Task: estimate the r2SCAN+D3(BJ) result for GaBNP (P-6m2) (-1.2% biaxial strain in the (0001) plane).
Answer: calculated band gap 0.4 eV

Task: estimate the r2SCAN result for ordered In0.5Al0.5N (Cm, monoclinic) (+1.2% (100) biaxial strain).
Answer: calculated band gap 1.5 eV
As measured, In0.5Al0.5N (alloy, wurtzite, P63mc) has an optical gap of 2.56 eV (film, sputtered on sapphire, degenerate n-type 10^20-10^21 cm-3, Burstein-Moss shifted).

Task: estimate the PBE result for ordered Ge0.125Si0.875 (Cm, monoclinic).
Answer: calculated band gap 0.4 eV

Task: estimate the LDA+U result for CdHg2S4Zn (Cm, monoclinic).
Answer: calculated band gap 0.1 eV

Task: estimate the HSE03 result for cubic BaTiO3 (Pm-3m) (+1% uniaxial strain along [110]).
Answer: calculated band gap 2.8 eV
In the lab, unstrained BaTiO3 (Pm-3m) shows a band gap of 3.41 eV (thermal gap from high-temperature equilibrium conductivity (above 600 C), conductivity minimum vs PO2).

Task: estimate the LDA (VWN) result for CFe6Ga2 (P4/mmm, tetragonal) (-3.6% (100) biaxial strain).
Answer: calculated band gap 0.0 eV

Q: What does PBE+D3(BJ) give for GeSi5C6 (P31m) (on the lattice of SnSi5C6)?
A: The calculated band gap is 2.5 eV.

Task: estimate the HSEsol result for ordered Sn0.5Ge0.5 (P63mc, hexagonal) (remark: doubtful: the step to a band edge, which was taken from another method's bands, may not hold here).
Answer: calculated band gap 0.0 eV

Task: estimate the HSE06@PBE result for ordered In0.5Al0.5Sb (P-4m2, tetragonal) (4 GPa).
Answer: calculated band gap 1.3 eV

Task: estimate the HSE06@PBE result for ordered Cd0.5Zn0.5Se (P-4m2, tetragonal).
Answer: calculated band gap 1.7 eV
When Cd0.5Zn0.5Se (alloy, F-43m) is measured, the band gap is 2.1 eV (experimental value quoted from Adachi's 2009 compilation).

Q: What does HSE06@PBE give for ordered GaP0.5As0.5 (P3m1, trigonal)?
A: The calculated band gap is 1.4 eV.
In experiments on GaP0.5As0.5 (alloy, F-43m), the band gap is 2.05 eV.

Q: What does SCAN give for GeO6Si2 (C222, orthorhombic)?
A: The calculated band gap is 5.0 eV.

Task: estimate the PBE0 result for BaSrTi2O6 (Fm-3m).
Answer: calculated band gap 3.9 eV
In experiments on Ba0.5Sr0.5TiO3 (alloy, Pm-3m), the optical gap is 3.05 eV (film, spin-coated at 5500 rpm on Si, annealed at 850 C, Tauc plot from reflectance).

Task: estimate the PBEsol result for O10Ta3V (Pm, monoclinic).
Answer: calculated band gap 1.5 eV

Q: What does HSE06@PBE give for GeN8Si2Sn3 (Pm, monoclinic) (uniaxial [010] strain of -1.5%)?
A: The calculated band gap is 2.3 eV.

Task: estimate the HSE06@PBE result for Li2SrTaNbO7 (I4mm).
Answer: calculated band gap 3.6 eV

Q: What does r2SCAN give for Ge2O3Zn (C2/m, monoclinic)?
A: The calculated band gap is 2.3 eV.

Q: What does HSEsol give for titanium orthosilicate (C2, monoclinic) (+0.5% (001) biaxial strain)?
A: The calculated band gap is 5.4 eV.

Task: estimate the PBE0@PBE result for ordered Ge0.5Sn0.5O (P4mm, tetragonal).
Answer: calculated band gap 2.2 eV

Task: estimate the PBEsol result for Al4Co2IrNi (Pmmm, orthorhombic) (-2.25% (001) biaxial strain, out-of-plane dimension fixed).
Answer: calculated band gap 0.0 eV

Task: estimate the HSE06@PBE result for zinc orthosilicate phase II.
Answer: calculated band gap 4.7 eV
Experimentally, Zn2SiO4 (willemite, R-3) has a band gap of 5.4 eV.

Task: estimate the PBE result for SnCd3Se2Te2 (P4mm) (-1.6% uniaxial strain along [110]).
Answer: calculated band gap 0.0 eV

Task: estimate the PBE result for AlGaSe8V2 (C2, monoclinic) (+0.75% (001) biaxial strain).
Answer: calculated band gap 0.1 eV

Q: What does HSE06@PBE give for a sheet of Mo2S3Se (+2% biaxial strain in its plane)?
A: The calculated band gap is 2.0 eV.